Formula, Symmetry, System, Theory, Remark, Result, expt.
tetragonal Bi2FeScO6, "P4/mmm, no. 123", -, r²SCAN, -, atomic volume 12.1 Å³ per atom, -
Nb2MoO8, Cmm2, "+3% biaxial strain in the (001) plane, other dimensions held", MGGAC, doubtful, effective mass of electrons 2.48 m₀, -
rhombohedral Sc2InS, "R-3m, no. 166", "ε_[1-100] = +1.5%, uniaxial", r²SCAN, -, average transverse strain -0.418 %, -
monoclinic C16F8I2, "P21/c, no. 14", at a pressure of 8 GPa, PBEsol+D3, -, calculated min. direct gap 1.895 eV, -
trigonal SiO2, "P-3m1, no. 164", -, rev-vdW-DF2, -, median photon energy hν for optical transitions 13.68 eV, -
orthorhombic Cr3Au5, "Cmmm, no. 65", biaxially strained by -1.5% in the (001) plane, r²SCAN, not the ground state, DOS within ~0.2 eV of E_F 0.460 states/eV per atom; near-E_F spin polarization 28.82 %; maximum site-projected spin moment 3.908 μ_B, -
orthorhombic TaVGe, "Imma, no. 74", -, PBEsol, -, Θ_D (elastic) 383.8 K, -
orthorhombic MnTe2, "Cmce, no. 64", biaxially strained by +1.6% in the (001) plane, LDA, -, DOS within ~0.2 eV of E_F 0.746 states/eV per atom; near-E_F spin polarization -49.60 %; maximum site-projected spin moment 2.368 μ_B; E_strain 3.138 meV atom⁻¹; direction-averaged in-plane stress σ_ip (positive for tension) 1.289 GPa, "unstrained MnTe2 (Pa-3): ordered moment 4.28 μB (for Mn, 4 K, neutron diffraction)"
orthorhombic Hf2FeSi, "Pmmn, no. 59", -, PBEsol, -, atomic volume 16.2 Å³ per atom, -
monoclinic Cd4GeSiO8, "P2/m, no. 10", same cell size and shape as Cd4SnSiO8, PBEsol, -, effective mass of electrons 0.14 m₀, -
orthorhombic NiRhAl4, "Cmmm, no. 65", -, PBEsol, -, DOS within ~0.2 eV of E_F 0.261 states/eV per atom, -
tetragonal MoCo4Al5, "P4/mmm, no. 123", "-3% biaxial strain parallel to (100), zero out-of-plane strain", r²SCAN, -, calculated VBM–CBM gap 0.00 eV, -